Calculated properties

According to EAM (force field), NiCu in #221 has a mean atomic volume of 12 Å3/atom.
At the PBEsol level, ZrRuCo4 in #216 (-2% biaxial strain in the (001) plane) shows a magnetization M of 1.0 μ_B/atom.
According to PBEsol, V2Ni5Pd5 in #47 has a near-Fermi-level density of states (DOS, window half-width ≈ 0.4 eV) of 1.116 states/eV per atom.
As measured, unstrained MnSeO4 (Pnma) has a volume of 13.39 Å³/atom (diffraction). According to r2SCAN, manganese(II) selenate (MnSeO4) in #63 (-1.5% biaxial strain in the (001) plane) has a mean atomic volume of 13 Å3/atom.